DFT results

DFT (r2SCAN) run on V2Os7C (P-3m1) finished: compression modulus = 380 GPa
r2SCAN+D4 run on Mo2CF2 (P-3m1) finished: formation energy = -1.23 eV atom⁻¹
DFT (r2SCAN) run on Hf3SnO8 (Immm) finished: electron DOS mass = 0.61 m0, m*_DOS,h = 1.93 m0, smallest splitting between the lowest and next conduction bands near the conduction band minimum = 1.39 eV, electron effective mass in the lightest direction = 0.40 m0, m*_e along the heaviest axis = 1.31 m0, splitting between the spin-up and spin-down conduction band minima = 0.00 eV
r2SCAN, for the best-conducting or the mean polarisation run on Dy2PCl2 (P-3m1) finished: photon energy at which the interband ε_2 reaches 1 for the best-conducting or the mean polarization = 2.41 eV, energy of the first plasmon for the polarisation of highest conductivity or averaged over polarisations = 1.82 eV
DFT (r2SCAN) run on Ga2AlAs3 (P3m1), (01-14)-oriented surface finished: surface energy γ = 0.77 J/m^2
DFT (PBEsol) run on V2Be3Zn (P63/mmc) finished: crystal density = 5.20 g/cm^3, decomposition energy (negative if stable) = 26 meV/atom, N(E_F) = 0.60 per eV per atom
DFT (r2SCAN) run on ErFe2Ga2C (P4/mmm) finished: formation energy = -0.28 eV atom⁻¹
hybrid DFT (HSE06) run on K2NaMoO3F3 (R3) finished: computed direct band gap = 5.37 eV
Boltzmann equation in r2SCAN+U run on NiAlBO4 (Pnma), temperature: 300 finished: average phonon linewidth-to-frequency ratio at 300 K from the Boltzmann transport equation with r2SCAN+U = 0.96 %, wave-like tunneling fraction of the lattice thermal conductivity at 300 K from the Boltzmann transport equation with r2SCAN+U = 2.73 %
anisotropic Eliashberg theory in r2SCAN run on Nb3Ag (Cmmm), spin-orbit: if heavy finished: superconducting transition temperature from anisotropic Eliashberg theory in r2SCAN, including any correction for spin-orbit coupling = 1.2 K
AMSET without the carriers' screening of phonons (r2SCAN's bands fitted to HSE06's, with spin-orbit coupling) run on Cs2NaPt3IrTe6 (R-3m), temperature: 300, bands: hse06, carriers: holes, doping: 19 finished: S (AMSET, p = 10¹⁹ cm⁻³, T = 300 K) = 380 uV/K, peak thermoelectric power factor (PF) for holes calculated with AMSET at 300 K = 11.5 μW/(cm K²), doping-optimised p-type AMSET power factor along the most favourable axis at 300 K = 13.7 μW/(cm K²), best-to-worst-axis S²σ ratio at 300 K from AMSET, at the hole concentration that maximises the best-axis S²σ = 2.0, p-type zT_max at 300 K for an assumed κ_lat = 0.29
r2SCAN+rVV10 run on Ba3La2Te10 (I4/mmm), (114)-oriented surface finished: surface energy γ = 0.48 J/m^2
HSE06, on the structure from r2SCAN+U, of the electrons alone, at long wavelengths run on Na2CuZrO4 (C2/m) finished: index of refraction = 1.919, birefringence Δn = 0.376
r2SCAN+U run on TiV2O6 (P42/m) finished: maximum on-site magnetic moment = 0.79 Bohr magnetons, saturation magnetisation μ_0M_s = 0.26 T, magnetic energy difference ΔE = E_other − E_FM (lowest-energy other order) = 2 meV per magnetic atom
DFT (r2SCAN) run on MoRe3O8 (P2) finished: atomic volume = 10.5 A^3/atom
HSEsol run on CsCuZnTiSe4 (P2) finished: atomic volume = 30.7 A^3/atom
DFT (r2SCAN) run on Rb2Pt2Ge (Immm) finished: total magnetic moment per atom = 0.00 μB/atom
strained cells' levels (r2SCAN, without spin-orbit coupling) run on Hg3ZnS4 (I-42m), temperature: 600, bands: hse06, carriers: electrons, doping: 19 finished: conduction-band deformation potential = 4.9 eV
DFT (r2SCAN) run on GeClF (Pnma) finished: atomic volume = 21.6 A^3/atom
DFT (r2SCAN) run on SbAs (P63mc) finished: atomic volume = 29.9 A^3/atom [lab value: SbAs (R-3m): volume 25.35 Å³/atom (diffraction)]
DFT (r2SCAN) run on HfNb3 (Fm-3m) finished: formation energy = 0.08 eV atom⁻¹
DFT (PBEsol) run on MoZn2 (P63/mmc), (10-13)-oriented surface finished: surface energy γ = 2.07 J/m^2
linear response in r2SCAN run on Ca2ScO3 (Immm) finished: λ_e-ph = 0.35
DFT (r2SCAN) run on CsPtTe (Pnma) finished: crystal density = 6.96 g/cm^3, decomposition energy (negative if stable) = 88 meV/atom, E_coh = 3.61 eV atom⁻¹, N(E_F) = 0.73 per eV per atom
r2SCAN+rVV10 run on FeTaTe3 (P21/m) finished: total magnetic moment per atom = 0.00 μB/atom
Boltzmann equation in r2SCAN+U, with Cs's mass set to 23 run on CsNiO2 (C2/m), temperature: 300, mass of: Cs, mass: 23.0 (remark: without scattering by spins) finished: orientation-averaged phonon thermal conductivity at 300 K from the Boltzmann transport equation using r²SCAN+U and a modified mass for one element = 4.19 W m⁻¹ K⁻¹, maximum directional κ_lat at T = 300 K from the phonon BTE with r²SCAN+U force constants and an artificial mass for one element = 10.05 W m⁻¹ K⁻¹, lowest directional κ_L at 300 K (r2SCAN+U, phonon BTE, one element's mass altered) = 1.11 W m⁻¹ K⁻¹, κ_L,max/κ_L,min at 300 K with the mass of one element modified (r²SCAN+U, BTE) = 9.06, r2SCAN+U BTE mean phonon thermal conductivity κ_ph at 300 K with no isotope disorder and the mass of one element substituted = 4.30 W m⁻¹ K⁻¹, κ_lat(300 K) along the a axis from the BTE with r2SCAN+U force constants and mass substitution on one element = 1.40 W m⁻¹ K⁻¹
DFT (PBEsol) run on Nb2Be17 (R-3m) finished: G-modulus = 156 GPa, elastic modulus (E) = 344 GPa [lab value: shear modulus 143 GPa (hR19), Young's modulus 320 GPa (hR19)]
hybrid DFT (HSE06) run on Ba2SrCaIn2Sb2O12 (P1) finished: decomposition energy (negative if stable) = 30 meV/atom
r2SCAN+rVV10 run on RbTl2LaSeS2 (P21/m) finished: crystal density = 5.56 g/cm^3, decomposition energy (negative if stable) = 34 meV/atom, E_coh = 4.04 eV atom⁻¹
DFT (r2SCAN) run on BeAl2SiN4 (I-42m) finished: κ_L along a at 300 K (BTE, r2SCAN) = 102.01 W m⁻¹ K⁻¹, lattice contribution to the thermal conductivity along b at 300 K (Boltzmann transport, r2SCAN meta-GGA) = 102.01 W m⁻¹ K⁻¹, phonon thermal conductivity along the c axis at 300 K from r2SCAN Boltzmann transport calculations = 118.49 W m⁻¹ K⁻¹, mean free path above which phonons carry half of the heat at 300 K (Boltzmann transport, r²SCAN) = 127.1 nm, mean κ_lat at 300 K with no phonon–isotope scattering (r2SCAN phonon BTE) = 108.63 W m⁻¹ K⁻¹, 4-phonon to total scattering rate ratio for heat-carrying modes (phonon BTE, r2SCAN, 300 K) = 2.4 %
HSE06+D3 run on SiS2F12 (R-3) finished: computed band-gap energy = 7.35 eV
DFT (PBEsol) run on SrCo2Al9 (P6/mmm) finished: electrical resistivity due to phonon scattering at 300 K along the least resistive direction = 8.81 μΩ cm, ρ_max/ρ_min over crystal directions = 1.95, ρ_ph(77 K) from Ziman's resistivity formula = 1.56 μΩ cm, phonon-limited temperature coefficient of resistivity α (300 K) = 0.391 % per K, Drude relaxation time at 300 K = 34.5 fs, unscreened plasma energy ħω_p calculated with the PBEsol functional = 3.30 eV